DFT results

At the MACE-MPA-0 (machine-learned potential) level, AuCu3 (P63/mmc) shows a ΔH_f of 0.0 eV/atom. Measurements on AuCu3 (Pm-3m) find a formation enthalpy of -28.45 kJ/mol (quoted from Orr).

At the DFT-PBEsol level, Ba4BiAsO8 (Cmmm, no. 65) (same cell size and shape as Ba4BiSbO8) (remark: without LO-TO splitting) shows a maximum zone-center phonon frequency (no LO-TO splitting) of 580 1/cm.

According to DFT-PBEsol, AlYO3 (R-3) (remark: doubtful) has an electron band mass of 0.63 m_e.

At the LDA+SOC level, Mg2LiInSe4 (Cm, no. 8) (remark: doubtful: it includes the strain energy of another functional's geometry) shows a ΔH_f of -1.0 eV/atom.

At the DFT-HSE06 level, ordered Sn0.125Ge0.125Si0.75 (P-42m, no. 111) shows a calculated band gap E_g of 0.7 eV.

At the DFT-r2SCAN level, Zn3SeTe2 (Imm2, no. 44) (remark: without LO-TO splitting) shows a maximum zone-center phonon frequency (no LO-TO splitting) of 210 1/cm.

At the vdW-DF-cx level, Nb3Rh (Fm-3m, no. 225) shows a calculated band gap E_g of 0.0 eV. Experiment gives Nb3Rh (Pm-3n) a band gap of 0 eV (a metal, no gap).

According to OFR2, Pb3Mg2S3Se2 (R3m) has a m_h* (harmonic average over directions) of 0.251 m_e.

At the DFT-r2SCAN level, Y2Si3N6 (C2/m) (remark: doubtful) shows a m_h* (harmonic average over directions) of 1.109 m_e.

According to PET-OMat-S+D3(BJ) (machine-learned potential), CaMg2NP (P4/mmm, no. 123) has an isotropic shear modulus μ (Hill approximation) of 67.90 GPa, a Hill-averaged Young's modulus of 161.8 GPa, a c11 of 181.9 GPa, a c12 of 64.87 GPa, a c13 of 29.02 GPa and a c33 of 179.9 GPa.

At the DFT-PBEsol level, CsRbLiGaH6 (P3m1) shows a bulk modulus K of 20 GPa.

At the DFT-r2SCAN level, In4Al2As3Sb3 (P3m1, no. 156) shows a frequency of the lowest Γ-point optical mode (negative values denote imaginary frequencies) of 26.68 1/cm.

At the WC level, Ba2PdSe (R-3m, no. 166) (remark: doubtful) shows an electron band mass of 0.28 m_e.

At the DFT-PBEsol level, GaAl2N3 (P-3m1) (at 12 GPa) shows a volume of 8 A^3/atom.

At the DFT-r2SCAN level, TaRuN (P4/nmm, no. 129) shows a DOS near E_F (about ±0.2 eV) of 0.554 states/eV per atom, an isotropically averaged Drude plasma energy of 4.994 eV, a ħω_p,ab of 5.966 eV, a free-carrier plasma energy in the c direction of 1.905 eV, a product of resistivity and electron mean free path, averaged over directions of 11.32 10⁻¹⁶ Ω m² and an in-plane ρ_0 × λ (⊥ c) of 8.251 10⁻¹⁶ Ω m².

At the revTPSS level, AuPd2 (I4/mmm) shows a DOS near E_F (about ±0.2 eV) of 1.355 states/eV per atom and an average Fermi velocity of 2.944 10⁵ m/s.